## alpha-Sm2S3 [Pnma]
r2SCAN meta-GGA results
G: 40 GPa
Young's modulus E: 104 GPa

## manganese nickel germanide Mn2Ni5Ge [No. 55]
r2SCAN meta-GGA results
G: 79 GPa
Young's modulus E: 206 GPa

## monoclinic aluminum niobate
r2SCAN meta-GGA results
G: 82 GPa
Young's modulus E: 216 GPa

## Sr3V3Sb2O14 [No. 2]
r2SCAN meta-GGA results
G: 30 GPa
Young's modulus E: 75 GPa

## magnesium manganese fluoride Mg2MnF6 [No. 162]
r²SCAN+U results
G: 44 GPa
Young's modulus E: 113 GPa

## holmium molybdenum carbide Ho2Mo2C3 [No. 12]
r2SCAN meta-GGA results
G: 110 GPa
Young's modulus E: 271 GPa

## tantalum telluride Ta2Te3 [No. 12]
r²SCAN+rVV10 results
G: 26 GPa
Young's modulus E: 65 GPa

## indium selenide In3Se4 [No. 166]
r²SCAN+rVV10 results
G: 20 GPa
Young's modulus E: 52 GPa

## ordered CdTe0.75Se0.25 [No. 25]
r²SCAN+rVV10 results
G: 14 GPa
Young's modulus E: 37 GPa

## intermetallic Co3Ni8 [No. 12]
r2SCAN meta-GGA results
G: 102 GPa
Young's modulus E: 266 GPa

## V3Co [Pm-3n]
r²SCAN+rVV10 results
G: 123 GPa
Young's modulus E: 314 GPa

## yttrium iridium germanide Y4Ir7Ge6 [No. 229]
r2SCAN meta-GGA results
G: 104 GPa
Young's modulus E: 260 GPa

## CaMnGeO4 [No. 62]
r²SCAN+U results
G: 46 GPa
Young's modulus E: 120 GPa

## Sc3SeS2 [No. 194]
DFT (PBEsol) results
G: 54 GPa
Young's modulus E: 138 GPa

## yttrium hafnium nitride Y2HfN2 [No. 71]
r2SCAN meta-GGA results
G: 80 GPa
Young's modulus E: 199 GPa

## strontium bismuth telluride Sr2Bi2Te5 [No. 164]
r²SCAN+rVV10 results
G: 20 GPa
Young's modulus E: 49 GPa

## intermetallic YAuZn11 [No. 12]
r2SCAN meta-GGA results
G: 52 GPa
Young's modulus E: 132 GPa

## Ca6MnSc(BO3)6 [No. 2]
r²SCAN+U results
G: 42 GPa
Young's modulus E: 104 GPa

## calcium lanthanum platinum phosphide CaLaPt2P2 [No. 164]
r2SCAN meta-GGA results
G: 48 GPa
Young's modulus E: 124 GPa

## lithium manganese titanium oxide Li3Mn3Ti2O10 [No. 2]
r²SCAN+U results
G: 66 GPa
Young's modulus E: 165 GPa

## intermetallic Ba2CdBi2 [No. 36]
r²SCAN+rVV10 results
G: 16 GPa
Young's modulus E: 41 GPa

## intermetallic ThTc2Al10 [No. 63]
r2SCAN meta-GGA results
G: 76 GPa
Young's modulus E: 189 GPa

## ordered HgSn0.5Si0.5As2 [No. 82]
r²SCAN+rVV10 results
G: 29 GPa
Young's modulus E: 75 GPa

## Fe3Co3Si2 [R3m]
r2SCAN meta-GGA results
G: 126 GPa
Young's modulus E: 321 GPa

## SiTeS [No. 14]
r²SCAN+rVV10 results
G: 7 GPa
Young's modulus E: 18 GPa

## SbTe [No. 164]
r²SCAN+D4 results
G: 20 GPa
Young's modulus E: 49 GPa

## intermetallic LiMgPtSn [No. 216]
r²SCAN+rVV10 results
G: 48 GPa
Young's modulus E: 124 GPa

## In4GeS4 [No. 205]
r2SCAN meta-GGA results
G: 19 GPa
Young's modulus E: 49 GPa

## GeSiTe3 [No. 2]
r2SCAN meta-GGA results
G: 4 GPa
Young's modulus E: 10 GPa

## delta-niobium nitride
r2SCAN meta-GGA results
G: 134 GPa
Young's modulus E: 353 GPa
observed: shear modulus = 165 GPa (Voigt average of elastic constants measured by neutron scattering), Young's modulus = 360 GPa (cubic, 298 K)

## ordered Mg0.5Cd0.5SnP2 [No. 82]
r²SCAN+rVV10 results
G: 30 GPa
Young's modulus E: 78 GPa

## Ca3Cu4Sn4 [Immm]
r2SCAN meta-GGA results
G: 35 GPa
Young's modulus E: 88 GPa